Computed values

HSE06+D3(BJ) run on monoclinic Mg2TeCl2 (C2/m) finished: theoretical VBM–CBM gap = 2.0 eV
r²SCAN run on tetragonal Ta3Nb4 (110) (I4/mmm), 7.0 Å thick film finished: DOS near E_F (about ±0.2 eV) = 1.196 states/eV per atom
r²SCAN run on tetragonal SrPd2GeP (I4mm), neutral P vacancy defect (VP), 25 atoms/cell finished: DOS near E_F (about ±0.4 eV) = 0.426 states/eV per atom
CAM-B3LYP run on orthorhombic BaCa2ZnSe4 (Cmcm) finished: theoretical widest DOS gap near the Fermi level E_F = 5.455 eV, theoretical ε(lowest unoccupied) − ε(highest occupied) = 5.455 eV
r²SCAN run on tetragonal NbCo4Al5 (P4/mmm), neutral Co-on-Al antisite (CoAl) (site 1 of 3), 40-atom simulation cell, with respect to the elemental phases finished: E_form = 1.3 eV
GGA-PBEsol run on hexagonal GdCuGe (P63/mmc) finished: DOS near E_F (about ±0.2 eV) = 0.284 states/eV per atom, spin polarisation near the Fermi level = 54.01 %, Hill-averaged shear modulus G_H = 59.38 GPa, Hill Young's modulus E_H = 147.1 GPa, elastic stiffness c11 = 207.4 GPa, elastic stiffness c12 = 61.06 GPa
SG4 run on BaMgPtGe2 (I-4m2), (100) surface, 4.4 Å film (remark: doubtful: it includes the strain energy of another functional's geometry) finished: γ_surf = 0.8 J/m²
HSE run on GaCl3, sheet finished: ionization energy = 8.9 eV
r²SCAN run on NaCaLaF6 (P3) finished: unit cell dimension a = 6.056 angstrom, c = 3.758 angstrom
r2SCAN+D3(BJ) run on SiS2 (P21/c) finished: unit cell dimension a = 6.192 angstrom, b = 7.800 angstrom, c = 5.840 angstrom, β (conventional cell) = 103.9 degrees
r²SCAN run on monoclinic ordered Al0.5Ga1.5GeO5 (Cm) finished: atomic volume = 11 A^3/atom
HSE run on chalcopyrite copper indium telluride, Cd replacing In (CdIn), 1 of 8 replaced finished: theoretical widest DOS gap near the Fermi level E_F = 0.967 eV, theoretical ε(lowest unoccupied) − ε(highest occupied) = 0.000 eV [experiment: undoped CuInTe2 (I-42d): band gap 0.96 eV]
r2SCAN+SOC run on rhombohedral IrCu3 (11-20) (R-3m), 5.2 Å thick film finished: theoretical VBM–CBM gap = 0.0 eV
HSE12 run on AlB2-type magnesium diboride, Cu replacing Mg (CuMg), 4.17% Cu doping (remark: doubtful: the k-mesh, or the interpolation on it, may be too coarse) finished: DOS near E_F (about ±0.4 eV) = 0.162 states/eV per atom
GGA-PBEsol run on Ta3In2Se6 (C2) finished: DOS near E_F (about ±0.4 eV) = 0.317 states/eV per atom
HSE run on tetragonal RuPt2CuAl8 (P422), neutral Ru-on-Pt antisite (RuPt) (next to 8 Al and 2 Cu), 24 atoms/cell finished: DOS near E_F (about ±0.4 eV) = 0.334 states/eV per atom
r²SCAN run on tetragonal ordered In0.4Ga0.6N (I-4m2), neutral Ga self-interstitial (Ga_i), 50-atom simulation cell, with respect to the elemental phases finished: E_form = 5.8 eV
MS1 run on trigonal Nb2Ru (10-10) (P-3m1), 3.9 Å thick film finished: DOS near E_F (about ±0.2 eV) = 1.245 states/eV per atom
GGA-PBEsol run on trigonal RbGeSbBr6 (11-20) (P312), 3.6 Å thick film finished: ionization energy = 6.1 eV
vdW-DF3-opt1 run on triclinic V2WSiGe5 (P1) (remark: doubtful: it includes the strain energy of another functional's geometry) finished: E_mix (ref. V2WSi6 and V2WGe6, both C222) = 15.34 meV atom⁻¹
r2SCAN+SOC run on cubic TiIrZn2 (F-43m), Ta replacing Ti (TaTi), 1 of 8 replaced finished: DOS near E_F (about ±0.4 eV) = 0.598 states/eV per atom
GGA-PBEsol run on hexagonal HfZr6In (P-6m2), neutral In self-interstitial (In_i), 24 atoms/cell finished: DOS near E_F (about ±0.4 eV) = 1.093 states/eV per atom
PBEsol+DMFT run on trigonal Fe2Ga3 (0001) (P-3m1), 14.6 Å thick film finished: theoretical VBM–CBM gap = 0.0 eV
r2SCAN+rVV10 run on monoclinic K2SrZn2S4 (C2/m), neutral K vacancy defect (VK), 27-atom simulation cell, with respect to the elemental phases finished: E_form = 3.7 eV